PbCaTe₂ (space group R3̄m) was studied in DFT-r2SCAN, where its cell length a equals 4.571 angstrom, its unit cell dimension c equals 22.55 angstrom, its mass density equals 6.133 g/cc and its mean nearest-neighbor separation equals 3.223 angstrom.

Within DFT-r2SCAN, HfCdN₂ (space group R3̄m) ((0001)-plane biaxial strain: +0.8%) is found to have a cell length a of 3.312 angstrom, a unit cell dimension c of 16.18 angstrom, a mass density of 10.34 g/cc, a mean nearest-neighbor separation of 2.285 angstrom, a shortest bond length from Cd to its first coordination sphere of 2.469 angstrom and a maximum first-shell bond length around cadmium of 2.469 angstrom.

Within DFT-r2SCAN, Sc₂SbBi (space group P6₃/mmc) ((0001)-plane biaxial strain: +1.5%) is found to have a cell length a of 4.273 angstrom, a unit cell dimension c of 13.65 angstrom, a mass density of 6.476 g/cc, a mean nearest-neighbor separation of 2.978 angstrom, a shortest bond length from Sb to its first coordination sphere of 2.956 angstrom and a maximum first-shell bond length around antimony of 2.956 angstrom.

Within DFT-r2SCAN, Al₂Rh₃Fe (space group P4/mmm) is found to have a cell length a of 2.978 angstrom, a unit cell dimension c of 8.976 angstrom, a mass density of 8.731 g/cc, a mean nearest-neighbor separation of 2.575 angstrom and an average distance from Al to its 8 nearest neighbors of 2.577 angstrom.

Within DFT-r2SCAN, SnNiBaGe₂ (space group I4mm) is found to have a cell length a of 4.621 angstrom, a unit cell dimension c of 10.36 angstrom, a mass density of 6.907 g/cc and a mean nearest-neighbor separation of 2.687 angstrom.

Within DFT-r2SCAN, BaS₂ (space group I4/mcm) ((001)-plane biaxial strain: +0.5%) is found to have a cell length a of 6.395 angstrom, a unit cell dimension c of 8.180 angstrom, a mass density of 4.000 g/cc, a mean nearest-neighbor separation of 2.497 angstrom, a shortest bond length from S to its first coordination sphere of 2.107 angstrom and a maximum first-shell bond length around sulfur of 2.107 angstrom. As measured, unstrained BaS2 (YbS2 type, C2/c) has a density of 3.84 g/cm³ (single crystal, X-ray density, X-ray diffraction).

WO₃ (space group Pbcm) was studied in DFT-r2SCAN, where its cell length a equals 3.909 angstrom, its b-axis lattice constant equals 7.667 angstrom, its unit cell dimension c equals 7.451 angstrom and its mass density equals 6.897 g/cc. Experiment gives WO3 (P21/c) a density of 7.16 g/cm³.

MgCu4P2 (space group P42/mnm) (-0.8% biaxial strain in the (001) plane) was studied in DFT-r2SCAN, where its cell length a equals 7.061 angstrom, its unit cell dimension c equals 3.775 angstrom, its mass density equals 6.008 g/cc, its mean nearest-neighbor separation equals 2.335 angstrom, its shortest bond length from Mg to its first coordination sphere equals 2.705 angstrom and its maximum first-shell bond length around magnesium equals 3.221 angstrom.

NbTaHf₂Si₂ (space group Immm) was studied in DFT-r2SCAN, where its cell length a equals 3.777 angstrom, its b-axis lattice constant equals 3.859 angstrom, its unit cell dimension c equals 14.60 angstrom, its mass density equals 10.72 g/cc, its mean nearest-neighbor separation equals 2.722 angstrom and its average distance from Si to its 9 nearest neighbors equals 2.754 angstrom.

Within r2SCAN+rVV10, GeSc2Te4 (space group R-3m) is found to have a cell length a of 4.151 angstrom, a unit cell dimension c of 40.93 angstrom, a mass density of 5.489 g/cc, a mean nearest-neighbor separation of 2.887 angstrom, a shortest bond length from Te to its first coordination sphere of 2.832 angstrom and a maximum first-shell bond length around tellurium of 3.066 angstrom.

Within DFT-r2SCAN, Sr₃SeTe₂ (space group C2/m) is found to have a cell length a of 8.027 angstrom, a b-axis lattice constant of 4.636 angstrom, a unit cell dimension c of 11.39 angstrom, a mass density of 4.679 g/cc, a mean nearest-neighbor separation of 3.260 angstrom and an average distance from Se to its 6 nearest neighbors of 3.196 angstrom.

Within DFT-PBEsol, SnGe₆S₃Te₄ (space group Cm) is found to have a cell length a of 7.188 angstrom, a b-axis lattice constant of 27.22 angstrom, a unit cell dimension c of 4.215 angstrom, a mass density of 5.706 g/cc, a mean nearest-neighbor separation of 2.579 angstrom and a lattice parameter β (conventional cell) of 125.0 deg.

Within DFT-r2SCAN, NaK₂I₂Br (space group Immm) is found to have a cell length a of 4.685 angstrom, a b-axis lattice constant of 6.909 angstrom, a unit cell dimension c of 14.31 angstrom, a mass density of 3.119 g/cc and a mean nearest-neighbor separation of 3.237 angstrom.

Within DFT-r2SCAN, In₂Mg₂CaBa (space group P3̄m1) is found to have a cell length a of 5.099 angstrom, a unit cell dimension c of 8.343 angstrom, a mass density of 4.027 g/cc and a mean nearest-neighbor separation of 3.158 angstrom.

KLiTe (space group P4/nmm) was studied in DFT-r2SCAN, where its cell length a equals 4.837 angstrom, its unit cell dimension c equals 7.700 angstrom, its mass density equals 3.201 g/cc and its mean nearest-neighbor separation equals 3.087 angstrom. In the lab, it shows a = 4.839 Å (Guinier X-ray powder diffraction).

Within DFT-PBEsol, MgZn2S2Se (space group P3m1) (-0.5% biaxial strain in the (0001) plane) is found to have a cell length a of 3.900 angstrom, a unit cell dimension c of 9.677 angstrom, a mass density of 3.884 g/cc, a mean nearest-neighbor separation of 2.352 angstrom, a shortest bond length from Se to its first coordination sphere of 2.422 angstrom and a maximum first-shell bond length around selenium of 2.574 angstrom.

SnThLi₂Se₄ (space group P2/m) ((001)-plane biaxial strain: -1%) was studied in DFT-r2SCAN, where its cell length a equals 6.800 angstrom, its b-axis lattice constant equals 4.180 angstrom, its unit cell dimension c equals 7.397 angstrom, its mass density equals 5.713 g/cc, its mean nearest-neighbor separation equals 2.875 angstrom and its shortest bond length from Li to its first coordination sphere equals 2.838 angstrom.

LaMg₄Ba (space group F4̄3m) was studied in DFT-r2SCAN, where its cell length a equals 9.055 angstrom, its mass density equals 3.341 g/cc and its mean nearest-neighbor separation equals 3.360 angstrom.

Within DFT-r2SCAN, Al₂GaPAs₂ (space group P3m1) ((0001)-plane biaxial strain: -1.2%) is found to have a cell length a of 3.916 angstrom, a unit cell dimension c of 9.758 angstrom, a mass density of 3.902 g/cc, a mean nearest-neighbor separation of 2.399 angstrom, a shortest bond length from P to its first coordination sphere of 2.373 angstrom and a maximum first-shell bond length around phosphorus of 2.386 angstrom.

Within DFT-r2SCAN, chalcopyrite ZnGeSb₂ ((001)-plane biaxial strain: +3%) is found to have a cell length a of 6.302 angstrom, a unit cell dimension c of 11.82 angstrom, a mass density of 5.397 g/cc, a mean nearest-neighbor separation of 2.670 angstrom, a shortest bond length from Ge to its first coordination sphere of 2.680 angstrom and a maximum first-shell bond length around germanium of 2.680 angstrom.

V5Pd (space group Cmmm) (-0.75% uniaxial strain along [001]) was studied in DFT-r2SCAN, where its cell length a equals 4.386 angstrom, its b-axis lattice constant equals 12.31 angstrom, its unit cell dimension c equals 2.978 angstrom, its mass density equals 7.462 g/cc, its mean nearest-neighbor separation equals 2.495 angstrom and its shortest bond length from V to its first coordination sphere equals 2.455 angstrom.

ordered Ba₀.₇₅Sr₀.₂₅O (space group Pm3̄m) was studied in DFT-r2SCAN, where its cell length a equals 5.462 angstrom, its mass density equals 5.744 g/cc, its mean nearest-neighbor separation equals 2.731 angstrom and its average distance from Ba to its 6 nearest neighbors equals 2.731 angstrom.

Within DFT-r2SCAN, Ta₂La₄Na₂S₁₁O (space group P1) (under 3 GPa) is found to have a cell length a of 6.361 angstrom, a b-axis lattice constant of 7.156 angstrom, a unit cell dimension c of 9.488 angstrom, a mass density of 5.122 g/cc, a mean nearest-neighbor separation of 2.463 angstrom and a shortest bond length from La to its first coordination sphere of 2.503 angstrom.

half-Heusler SnAuSc (space group F4̄3m) was studied in DFT-PBEsol, where its cell length a equals 6.414 angstrom, its mass density equals 9.078 g/cc, its mean nearest-neighbor separation equals 2.777 angstrom, its shortest bond length from Au to its first coordination sphere equals 2.777 angstrom and its maximum first-shell bond length around gold equals 2.777 angstrom. Experiment gives SnAuSc (F-43m) a = 6.419 Å (X-ray diffraction).

Within DFT-r2SCAN, Zn₃Mg₂STe₄ (space group R3m) ((112̄0)-plane biaxial strain: +1%) is found to have a cell length a of 4.334 angstrom, a unit cell dimension c of 53.36 angstrom, a mass density of 4.556 g/cc, a mean nearest-neighbor separation of 2.606 angstrom, a shortest bond length from S to its first coordination sphere of 2.465 angstrom and a maximum first-shell bond length around sulfur of 2.591 angstrom.

Within DFT-r2SCAN, SnTlAgF₆ (space group P312) is found to have a cell length a of 6.058 angstrom, a unit cell dimension c of 5.434 angstrom, a mass density of 5.240 g/cc, a mean nearest-neighbor separation of 2.123 angstrom and a nearest-neighbor distance averaged over F atoms of 1.980 angstrom.

SrZn2GaGe (space group Imm2) was studied in DFT-r2SCAN, where its cell length a equals 4.216 angstrom, its b-axis lattice constant equals 4.337 angstrom, its unit cell dimension c equals 10.99 angstrom, its mass density equals 5.959 g/cc and its mean nearest-neighbor separation equals 2.693 angstrom.

Sn₂InAu (space group P4mm) was studied in DFT-r2SCAN, where its cell length a equals 3.452 angstrom, its unit cell dimension c equals 8.012 angstrom, its mass density equals 9.552 g/cc and its mean nearest-neighbor separation equals 3.062 angstrom.

Within DFT-r2SCAN, B₆AsP₃Sb₂ (space group P1) is found to have a cell length a of 5.887 angstrom, a b-axis lattice constant of 5.888 angstrom, a unit cell dimension c of 5.897 angstrom, a mass density of 4.741 g/cc and a mean nearest-neighbor separation of 2.014 angstrom.

Within DFT-r2SCAN, RhMoZrHf (space group P4mm) is found to have a cell length a of 3.290 angstrom, a unit cell dimension c of 6.595 angstrom, a mass density of 10.90 g/cc and a mean nearest-neighbor separation of 2.844 angstrom.

Within DFT-r2SCAN, HfCdCu₂Se₂Te₂ (space group Fmm2) ((001)-plane biaxial strain: +1%) is found to have a cell length a of 8.603 angstrom, a b-axis lattice constant of 8.662 angstrom, a unit cell dimension c of 11.70 angstrom, a mass density of 6.332 g/cc, a mean nearest-neighbor separation of 2.534 angstrom and a shortest bond length from Hf to its first coordination sphere of 2.538 angstrom.

TlKRb₂I₄ (space group P2/m) (-2.4% uniaxial deformation along [100]) was studied in DFT-r2SCAN, where its cell length a equals 8.650 angstrom, its b-axis lattice constant equals 5.149 angstrom, its unit cell dimension c equals 8.975 angstrom, its mass density equals 4.066 g/cc, its mean nearest-neighbor separation equals 3.574 angstrom and its shortest bond length from Tl to its first coordination sphere equals 3.547 angstrom.